## beta-quartz GeO<sub>2</sub>
r2SCAN+D3(BJ) results
mean electron effective mass: 0.39 m_e

## BiSbI6 (space group R3), sheet, 1 layer
PBE+D3(BJ) results
mean electron effective mass: 0.37 m_e

## SnGeSiN<sub>4</sub> (space group No. 11)
DFT (PBE) results
mean electron effective mass: 0.30 m_e

## Ga<sub>2</sub>Al<sub>3</sub>P<sub>4</sub>As (space group No. 160)
DFT (PBEsol) results
mean electron effective mass: 0.34 m_e

## Sn<sub>2</sub>SSe<sub>3</sub> (space group No. 11), sheet, 2-layer
r2SCAN+D3(BJ) results
remark: doubtful
mean electron effective mass: 0.33 m_e

## HfGe<sub>2</sub>Si<sub>3</sub>N<sub>8</sub> (space group No. 8)
revTPSS results
mean electron effective mass: 0.29 m_e

## LaScO<sub>3</sub> (space group No. 11)
DFT (PBE) results
mean electron effective mass: 0.73 m_e

## SnSi<sub>2</sub>Ge<sub>3</sub> (space group No. 44)
GLLB-SC results
mean electron effective mass: 0.27 m_e

## InGa<sub>3</sub>AlP<sub>2</sub>As<sub>3</sub> (space group No. 8)
DFT (PBEsol) results
mean electron effective mass: 0.06 m_e

## Sn<sub>2</sub>Ge<sub>2</sub>AsS<sub>2</sub>Cl (space group No. 6)
DFT (LDA) results
mean electron effective mass: 0.34 m_e

## GaAlAsSb (space group Cm)
DFT (r2SCAN) results
mean electron effective mass: 0.07 m_e

## 1T-SnS<sub>2</sub>
DFT (LDA) results
mean electron effective mass: 0.36 m_e

## Cs<sub>2</sub>KGaCl<sub>6</sub> (space group No. 216)
WC results
mean electron effective mass: 0.51 m_e

## Sn<sub>3</sub>SiGe<sub>2</sub>O<sub>12</sub> (space group No. 3)
DFT (r2SCAN) results
mean electron effective mass: 0.43 m_e

## Zn<sub>2</sub>CdSn<sub>3</sub>O<sub>6</sub> (space group No. 8)
DFT (PBEsol) results
mean electron effective mass: 0.20 m_e

## α-Ga2O3 (space group R-3c)
DFT (PBE) results
mean electron effective mass: 0.21 m_e
lab value: Ga2O3 (alpha (corundum, rhombohedral), R-3c): electron mass 0.297 m_e (film, in the basal plane, infrared ellipsometry)

## Sn<sub>3</sub>GeO<sub>4</sub> (space group No. 107)
rev-vdW-DF2 results
mean electron effective mass: 0.28 m_e

## rhombohedral CrCl<sub>3</sub>
rev-vdW-DF2 results
mean electron effective mass: 2.52 m_e

## Lu<sub>2</sub>TaNbO<sub>8</sub> (space group No. 3)
DFT (r2SCAN) results
mean electron effective mass: 4.36 m_e

## Bi<sub>4</sub>SnGe<sub>3</sub>O<sub>14</sub> (space group No. 166)
DFT (PBE) results
mean electron effective mass: 0.83 m_e

## BPC<sub>2</sub> (space group No. 17)
RPBE results
mean electron effective mass: 0.39 m_e

## InGa<sub>2</sub>AlP<sub>4</sub> (space group No. 38)
DFT (LDA) results
mean electron effective mass: 0.24 m_e

## SbI<sub>3</sub>Cl<sub>5</sub>F<sub>3</sub> (space group No. 1)
PBE+D3(BJ) results
mean electron effective mass: 1.71 m_e

## Cu<sub>3</sub>NbSe<sub>2</sub>S<sub>2</sub> (space group No. 35)
r2SCAN+D3(BJ)-ATM results
remark: doubtful
mean electron effective mass: 1.10 m_e